Simulation summary

[LDA] Zr2Ag2In3Sn in Fmmm, #69: density of states within about 0.4 eV of the Fermi level = 0.375 states/eV per atom
[r²SCAN+SOC] Cd6HgSe7 in R3m, neutral Cd vacancy (site 1 of 6), 42-atom cell, from the pure elements (remark: doubtful: it includes the strain energy of another functional's geometry): formation energy = 3.59 eV
[GGA-PBEsol] (010)-oriented InAl2P2As surface in Cm, #8, 8.0 Å thick: theoretical band gap = 1.30 eV
[GGA-PBEsol] (10-11)-oriented La2AuAl6Ge4 surface in R-3m, #166, 3.7 Å thick: surface energy = 1.09 J/m²
[r²SCAN] 2H-SiC, point defect Au_{Si}, 4.17% Au-doped: lattice constant a = 3.093 Å, lattice constant c = 5.085 Å, mean distance from the doped site to its 4 nearest neighbours = 2.138 Å, change in volume per atom = 1.919 %
[r²SCAN] Ga3P2As in P63mc, #186: lattice constant a = 3.893 Å, lattice constant c = 19.26 Å
[MS0] InGa2BAs4 in R3m, #160: density of states within about 0.4 eV of the Fermi level = 0.034 states/eV per atom
[GGA-PBEsol] Cu2InAlS2Se2 in P1, #1, point defect Ti_{In}, 1 out of 4: net spin moment of the cell = 0.995 μB, largest spin moment on one atom = 0.803 μB
[HISS] YInS2 in R3m, #160: theoretical band gap = 1.80 eV
[GGA-PBEsol] (010)-oriented ZrMnP surface in Pnma, #62, 3.6 Å thick: work function = 3.85 eV
[r²SCAN] RbK2Nb3O9 in P3m1, #156: mean electron effective mass = 0.88 electron masses
[AM05] VIr3 in P63/mmc, #194: volume = 13.5 Å³ per atom [experimental value: VIr3 (Pm-3m): volume 13.85 Å³/atom (diffraction)]
[GGA-PBEsol] CuGaGe in F-43m, #216, point defect Cd_{Ga}, 1 out of 8: density of states within about 0.4 eV of the Fermi level = 0.346 states/eV per atom
[MS0] Mg2Ga in P63/mmc: density of states within about 0.4 eV of the Fermi level = 0.398 states/eV per atom
[M06-SX] UPS in P4/nmm, Br substituting for S, 25% Br: net spin moment of the cell = 10.11 μB, largest spin moment on one atom = 2.646 μB
[r²SCAN] GaTaO4 in Pbcn, #60, point defect Si_{Ga}, 1 out of 8: lattice constant a = 4.495 Å, lattice constant b = 11.53 Å, lattice constant c = 4.833 Å, mean distance from the doped site to its 6 nearest neighbours = 1.803 Å, change in volume per atom = -1.067 %
[optB88-vdW] Pt2GeSi2 in P-1, #2: density of states within about 0.4 eV of the Fermi level = 0.318 states/eV per atom
[HSE06] (001)-oriented PbF3 surface in Fm-3m, #225, 13.5 Å thick: electron affinity = 5.82 eV
[r²SCAN+D3(BJ)-ATM+SOC] La2Ir3Ga in R-3m, neutral Ga-on-Ir antisite, 24-atom cell, from the pure elements (remark: doubtful: it includes the strain energy of another functional's geometry): formation energy = 0.54 eV
[LDA] Sc4IrNi2Zn in R-3m, #166, point defect Zn_{Ir}[0], calculated in a cell of 32 atoms: density of states within about 0.4 eV of the Fermi level = 0.712 states/eV per atom
[r²SCAN+rVV10] (100)-oriented Y2RhNiAl surface in Imm2, #44, 4.1 Å thick: surface energy = 1.52 J/m²
[LDA] ZrSnTe2S2, sheet: work function = 5.75 eV
[LDA] V2TiMoS8 in Pmm2, #25, point defect Pb_{V} (site 2 of 2), 1 out of 4 (remark: doubtful: it includes the strain energy of another functional's geometry): substitution energy = 5.93 eV
[r²SCAN+D3(BJ)] Cu2MoCl6 in R-3, #148, two-dimensional structure, 1-layer: cleavage energy = 0.31 J/m²
[GGA-PBEsol] Ca2LaCu4Si4 in C2/m, Ag substituting for Cu (3-fold site), 1 in 12: substitution energy = 0.23 eV
[rVV10] CrGaSe3 in Cmc21, #36, two-dimensional structure, 1-layer: cleavage energy = 0.39 J/m²
[AM05] (010)-oriented Cd3Zn2S3Te2 surface in Cm, #8, 8.3 Å thick (remark: doubtful: it includes the strain energy of another functional's geometry): surface energy = 0.30 J/m²
[LDA] (001)-oriented Pd4Al surface in P213, #198, 13.2 Å thick (remark: doubtful: it includes the strain energy of another functional's geometry): surface energy = 2.11 J/m²
[r²SCAN] (100)-oriented YSc2N3 surface in Cmcm, #63, 17.1 Å thick: surface energy = 1.66 J/m²
[r²SCAN+rVV10] In2Si2O7 in C2/m, W substituting for Si, 16.7% W: net spin moment of the cell = 1.926 μB, largest spin moment on one atom = 0.793 μB
[GGA-PBEsol] TiNbCo6 in P-6m2, #187, point defect Vac_{Co}[0] (site 1 of 2), calculated in a cell of 24 atoms: mean outward shift of the defect site's first shell of neighbours = -0.010 Å, largest shift of a host atom = 0.096 Å
[HSE06] Fe2CoPt3, thin (010)-oriented layer, ~11 Å thick ({110} of the parent tetragonal lattice), outermost Fe replaced by Mn: density of states within about 0.2 eV of the Fermi level = 0.355 states/eV per atom, spin polarisation near the Fermi level = -33.06 %, largest spin moment on one atom = 4.443 μB